Ag4Ge2S4SeTe (space group Cm, monoclinic), biaxially strained by -2% in the (001) plane by r2SCAN meta-GGA -> electron band mass 0.14 m₀
Au3Mn2Pt3 (space group Pmmm, orthorhombic) by DFT-LDA -> net magnetization 1.14 μB per atom
Co2TaAl (space group P4/mmm) by mBEEF -> electronic DOS in a window of about ±0.2 eV centered on the Fermi energy 0.611 states/eV per atom, mean magnitude of the group velocity on the Fermi surface 4.456 10⁵ m/s
Al5Ni2Ti (space group Cm, monoclinic) by r2SCAN meta-GGA -> lattice parameter a 18.41 Å, lattice parameter b 2.852 Å, c lattice constant 4.291 Å, mass per unit volume 4.468 g cm⁻³, mean distance to the closest neighbouring atom 2.502 Å, interaxial angle β in the conventional cell 98.08 deg
K8Li3NaP4 (space group Imm2, orthorhombic) by r2SCAN meta-GGA -> volume 28.1 Å³ per atom
As3I2NaO4 (space group Amm2, orthorhombic), P = 2 GPa by HSE06 hybrid DFT -> calculated E_gap 1.04 eV
Al2SeTeZr2 (space group P4mm, tetragonal) by OFR2 -> electronic DOS in a window of about ±0.2 eV centered on the Fermi energy 0.688 states/eV per atom
CrIr3 (space group Pm-3m, cubic), [110]–[001] shear strain: +2.25% by HSE06 hybrid DFT -> electronic DOS in a window of about ±0.2 eV centered on the Fermi energy 0.518 states/eV per atom, spin polarisation of the electronic states near the Fermi level 40.75 %, maximum site-projected spin moment 2.909 Bohr magnetons
Ge3Ru4V (space group I4/mmm, tetragonal) by BEEF-vdW -> volume 13.9 Å³ per atom
H6NiSb (space group R-3, rhombohedral), P = 3 GPa by DFT-LDA -> volume 8.0 Å³ per atom
CoMn3Si2V2 (space group R3m, rhombohedral) by r2SCAN+rVV10 -> volume 10.9 Å³ per atom
Au3Mo4O12 (space group Im-3, cubic), lattice fixed to that of Mo4Cu3O12 by HSE06 hybrid DFT -> calculated E_gap 0.00 eV
Al5Co2RhRu2 (space group P4/mmm, tetragonal) by r2SCAN meta-GGA -> shear modulus (VRH average) 126.5 GPa, E_VRH 315.6 GPa, C11 352.4 GPa, C12 135.5 GPa, C13 133.7 GPa, C33 366.4 GPa
monoclinic Ba2BiO6Ta by r2SCAN meta-GGA -> calculated direct gap E_g,dir 2.821 eV [measured: Ba2BiO6Ta (R-3): band gap 3.2 eV (film, 40 nm, optical absorption)]
CGa2S (space group I-42d, tetragonal) by DFT-LDA -> electron band mass 0.34 m₀
AgPbY (space group P6_3/mmc, hexagonal) by SevenNet-0 (machine-learned potential) (remark: doubtful: it relaxed to a cell whose proportions differ from the given one's by over 8%) -> lowest zone-centre optic mode frequency (negative when imaginary) -51.94 cm-1